Computed values

[EAM (force field)] CuAg3 (space group P-6m2, hexagonal): elastic constant C44 = 26.39 GPa, Poisson's ratio (Hill average) = 0.365, longitudinal speed of sound in a polycrystal = 3.910 km/s, transverse speed of sound in a polycrystal = 1.802 km/s, elastic Debye temperature = 239.5 K
[Stillinger-Weber (force field)] Cd4Zn3Se7 (space group R3m, rhombohedral): lowest optical phonon at the zone centre (negative if imaginary) = 27.38 cm⁻¹
[DFT (r2SCAN)] LaAlCl6 (space group Fm-3m, cubic) (remark: without LO-TO splitting): highest zone-center phonon = 355 cm⁻¹
[DFT (r2SCAN)] SrInGeH (space group P3m1, trigonal): formation energy = -0.50 eV per atom
[DFT (LDA)] Ta3W3Li4 (space group Amm2, orthorhombic): formation energy = 0.48 eV per atom
[DFT (r2SCAN)] LiAg3Ge2O6 (space group P21, monoclinic): highest zone-centre vibration of the computed cell = 815.6 cm⁻¹
[DFT (r2SCAN)] Ag2MnSnSe4 (space group I-42m, tetragonal), keeping the Ag2CdSnSe4 lattice: lowest optical phonon at the zone centre (negative if imaginary) = 37.28 cm⁻¹
[TM] Ca4S3Se (space group P4/mmm, tetragonal), at a pressure of 1 GPa: volume = 23.2 Å³ per atom
[optB88-vdW] NaIr2 (space group Fd-3m): volume = 17.3 Å³ per atom
[DFT (PBEsol)] InGa3As4 (space group Amm2): formation energy = -0.26 eV per atom
[DFT (LDA)] hcp Ni (space group P63/mmc): volume = 10.1 Å³ per atom; vs experiment: Ni (Fm-3m): volume 10.94 Å³/atom (293 K, diffraction)
[DFT (PBEsol)] KTlS3 (space group Cmc21, orthorhombic), strained +2.25% in shear between [001] and [010]: lowest optical phonon at the zone centre (negative if imaginary) = 19.51 cm⁻¹
[DFT (r2SCAN)] Si2GeSn (space group Cm, monoclinic): formation energy = 0.41 eV per atom
[DFT (PBEsol)] CdAlPSe (space group R3m, rhombohedral), keeping the ZnAlPSe lattice (remark: without LO-TO splitting): highest zone-center phonon = 470 cm⁻¹
[PET-OMAD-S (machine-learned potential)] Cd2HgZnTe4 (space group P3m1, trigonal): lowest optical phonon at the zone centre (negative if imaginary) = 19.04 cm⁻¹
[DFT (r2SCAN)] ScCu3 (space group Fm-3m): volume = 13.9 Å³ per atom
[DFT (r2SCAN)] Na2AgF3 (space group Immm, orthorhombic): electron effective mass = 0.56 electron masses
[PET-OMAD-S (machine-learned potential)] InSe (space group Pnnm, orthorhombic): volume = 25.6 Å³ per atom
[DFT (PBEsol)] HfZr3CN2 (space group Imm2): computed band gap = 0.00 eV
[DFT (r2SCAN)] HfZr2N (space group C2, monoclinic): formation energy = -1.05 eV per atom
[DFT (r2SCAN)] Li2AgAuS2 (space group C2/m): static dielectric constant = 9.3
[PET-MAD-S 1.6 (machine-learned potential)] VTa2NbC4 (space group Cmmm, orthorhombic) (remark: without LO-TO splitting): highest zone-center phonon = 687 cm⁻¹
[MGGAC] GdVO4 (space group P4/nbm, tetragonal), -3% [110] uniaxial strain: magnetic moment = 1.17 μB per atom
[DSH] HfZrS3Se (space group Pm), +2% uniaxial strain along [001]: computed smallest direct gap = 1.901 eV